First-principles data

Ba2AlO3Cl [No. 129] by BEEF-vdW -> directionally averaged hole effective mass (harmonic mean) 1.569 m_0
Mn-Ir compound Mn3Ir [No. 221] by HSE06 (remark: doubtful) -> magnetization M 2.77 μ_B/atom
antiperovskite La3AlN [Pm-3m] by PBEsol -> unit cell dimension a 5.032 Å, ρ_calc 5.966 g/cm3, mean NN distance 2.724 Å, average nearest-neighbor distance around La (CN = 2) 2.516 Å [measured: a = 5.07 Å (cubic, nitrogen-deficient)]
scandium silicide Sc2Si [No. 164] by r²SCAN+D3(BJ) -> ρ_calc 2.673 g/cm3, mean NN distance 2.634 Å, unit cell dimension a 3.753 Å, c lattice constant 6.009 Å, mean distance d_avg of the 6 nearest atoms from the Si site 2.634 Å
CaMgTl2BrCl5 [P1] by HSE06 -> calculated direct gap Eg,dir 4.690 eV
Sr-Mg-Ag-Sn compound SrMgAgSn2 [No. 119], -1.5% [001] uniaxial strain by r2SCAN -> density of states within about 0.2 eV of the Fermi energy 0.216 states/eV per atom, elastic strain energy 1.687 meV/atom, tension-positive uniaxial stress -1.260 GPa
SnGeSiO6 [No. 149], -4.5% (0001) biaxial strain by r2SCAN -> elastic strain energy 70.48 meV/atom, ⟨σ∥⟩ (tension positive) -27.62 GPa
magnesium beryllium cadmium telluride Mg4BeCdTe6 [No. 8] by PET-OMat-S (machine-learned potential) -> V/N 32.6 Å³/atom
Mg-Au-Ga compound MgAuGa [No. 216] by optB88-vdW -> density of states within about 0.4 eV of the Fermi energy 0.393 states/eV per atom
Ta-Mo compound Ta5Mo [No. 12] by HSE06 -> lowest zone-center optical phonon frequency (negative if imaginary) 104.4 cm^-1
strontium iridium hydride Sr2IrH5 [No. 107] by PBEsol+D3(BJ) -> Debye temperature derived from elastic moduli 323.3 K
Be2SnSiAs4 [No. 82] by HSE06 -> unit cell dimension a 5.465 Å, c lattice constant 10.96 Å, ρ_calc 4.716 g/cm3, mean NN distance 2.313 Å, average nearest-neighbor distance around Be (CN = 4) 2.269 Å
W-Ru compound W4Ru [No. 139] by PBEsol -> calculated energy band gap 0.00 eV
Pb2Sn2SSe3 [Pmm2], +1.5% uniaxial strain along [010] by PBEsol -> lowest zone-center optical phonon frequency (negative if imaginary) -98.69 cm^-1
Ga8PAs6Sb [R3m] by LDA (remark: doubtful: it includes the strain energy of another functional's geometry) -> formation energy from the elements -0.30 eV/atom
indium aluminum nitride In2Al3N5 [No. 119] by PET-OMat-S+D3(BJ) (machine-learned potential) (remark: without LO-TO splitting) -> highest optical phonon frequency at Γ 744 cm^-1
B2 CoFe [Pm-3m], +2.4% biaxial strain in the (110) plane, other dimensions held by r²SCAN-L -> density of states within about 0.2 eV of the Fermi energy 0.646 states/eV per atom, ⟨vF⟩ 4.266 10⁵ m/s, spin polarization near the Fermi level -54.59 %, highest spin moment of any atom 2.916 μ_B, elastic strain energy 14.35 meV/atom, ⟨σ∥⟩ (tension positive) 9.610 GPa [measured: unstrained CoFe (Pm-3m): ordered moment = 2.8 μB (for Fe, ordered alloy, approximate, neutron diffraction and magnetization)]
SiP [I4mm] by HSE06 -> density of states within about 0.2 eV of the Fermi energy 0.164 states/eV per atom, ⟨vF⟩ 17.08 10⁵ m/s
Y-Lu-Ru-In compound Y3Lu3Ru4In2 [No. 139] by HISS -> density of states within about 0.4 eV of the Fermi energy 0.365 states/eV per atom, Y3Ru2In–Lu3Ru2In mixing energy (P4/mmm endmembers as reference) 3.814 meV/atom
calcium cadmium oxide Ca2CdO3 [No. 71] by SevenNet-0 (machine-learned potential) (remark: without LO-TO splitting) -> highest optical phonon frequency at Γ 393 cm^-1
K2TlTaSe4 [I-42m], -3.6% biaxial strain in the (001) plane by PET-OMat-S (machine-learned potential) -> V/N 31.5 Å³/atom
Mo-Pt-Cu compound MoPtCu [No. 187] by HSE06 -> Debye temperature derived from elastic moduli 380.3 K
CaBiO2Cl [P21/m] by PBEsol (remark: without LO-TO splitting) -> highest optical phonon frequency at Γ 575 cm^-1
B2 NiMn, +1.5% [001] uniaxial strain by BLYP -> V/N 13.0 Å³/atom [measured: unstrained NiMn (Pm-3m): volume = 13.23 Å³/atom (diffraction)]
strontium yttrium scandium telluride SrYScTe4 [No. 10], under biaxial strain of +2.4% in the (001) plane, other dimensions fixed by PET-OMAD-S (machine-learned potential) -> elastic strain energy 9.648 meV/atom, ⟨σ∥⟩ (tension positive) 1.775 GPa
magnesium cadmium telluride MgCd2Te3 [No. 6] by HSE06 -> calculated energy band gap 2.02 eV
rubidium mercury indium bromide RbHgInBr6 [No. 149] by TASK (remark: doubtful) -> directionally averaged hole effective mass (harmonic mean) 4.278 m_0
bismuth gallium selenide Bi3GaSe6 [No. 160], using the Bi3InSe6 cell parameters by r²SCAN+D3(BJ)+SOC -> calculated energy band gap 0.15 eV
ZrFeIrIn [F-43m], on the lattice of TiFeIrIn by SOGGA (remark: without LO-TO splitting) -> highest optical phonon frequency at Γ 257 cm^-1
vanadium gallium oxide VGaO3 [No. 148] by CHGNet 0.3.0 (machine-learned potential) (remark: doubtful: the cell is unstable against strain in DFT) -> C44 37.15 GPa, polycrystalline Poisson's ratio ν (Hill average) 0.383, longitudinal sound velocity vl (polycrystalline) 6.336 km s⁻¹, transverse acoustic velocity vT in polycrystalline form 2.761 km s⁻¹, Debye temperature derived from elastic moduli 425.3 K
aluminum antimonide AlSb, +2% (111) biaxial strain by r2SCAN -> V/N 30.4 Å³/atom [measured: unstrained AlSb (F-43m): volume = 28.86 Å³/atom (diffraction)]
hafnium molybdenum germanide HfMoGe [No. 62] by AM05 -> density of states within about 0.4 eV of the Fermi energy 0.469 states/eV per atom